Calculations on K2HfO3 in Cmc21 with r²SCAN0 yield a volume of 20.6 Å³/atom.
Calculations on Ag4Pd4Au2Po4Te7 in R-3m with r²SCAN+rVV10 yield a volume of 24.3 Å³/atom.
With r2SCAN meta-GGA, we obtain for RuSe in P63/mmc a volume of 16.5 Å³/atom.
Calculations on ScTiCN in R3m with r2SCAN meta-GGA yield a volume of 10.8 Å³/atom.
With r²SCAN+rVV10, we obtain for Tl2PdAs4Se6S2 in P-1 a volume of 26.1 Å³/atom.
With r²SCAN+rVV10, we obtain for CH2B3N3 in Pmm2 a volume of 8.1 Å³/atom.
Calculations on Ba12CoHf10TaO36 in R3m with r²SCAN+rVV10 yield a volume of 14.4 Å³/atom.
With r²SCAN+U, we obtain for MnPdO4 in P2/c a volume of 9.8 Å³/atom.
With HSE06 hybrid DFT, we obtain for germanium dioxide in Pmn21 a volume of 9.5 Å³/atom. Experiment gives GeO2 (P42/mnm) a volume of 9.22 Å³/atom (diffraction).
Calculations on GeSiB2As4O13 in P1 with HSE06 hybrid DFT yield a volume of 19.5 Å³/atom.
Calculations on Pd3CuH4 in Pbam with r2SCAN meta-GGA yield a volume of 8.7 Å³/atom.
With r²SCAN+rVV10, we obtain for copper tungsten sulfide in P-42c a volume of 22.0 Å³/atom.
With r²SCAN+rVV10, we obtain for MgAl38SiSb40 in P-42m a volume of 29.3 Å³/atom.
Calculations on Pb4HfTi3O12 in I4mm with HSE06 hybrid DFT yield a volume of 13.6 Å³/atom.
Calculations on ZnTiN2 in P3m1 with r²SCANh yield a volume of 10.5 Å³/atom.
Calculations on Ge8Se7S in P-1 with r²SCAN+rVV10 yield a volume of 23.4 Å³/atom.
Calculations on Si8Sb6As8Te9 in P312 with rev-vdW-DF2 yield a volume of 28.9 Å³/atom.
With r2SCAN meta-GGA, we obtain for B6TeO12 in R-3 a volume of 12.1 Å³/atom.
Calculations on La4YCu in Cmcm with r2SCAN meta-GGA yield a volume of 32.8 Å³/atom.
Calculations on RbBiO3 in Fd-3m with r2SCAN meta-GGA yield a volume of 17.2 Å³/atom.
With r2SCAN meta-GGA, we obtain for Ti3ON in Imm2 (ISPIN = 1) a volume of 11.2 Å³/atom.
Calculations on Sr3LaO4 in I4/mmm with r2SCAN meta-GGA yield a volume of 17.1 Å³/atom.
Calculations on Bi2SeS2 in R3m with r²SCAN+rVV10 yield a volume of 27.1 Å³/atom.
With r²SCAN+rVV10, we obtain for Ag2Ga2Te3Se in C2 a volume of 28.6 Å³/atom.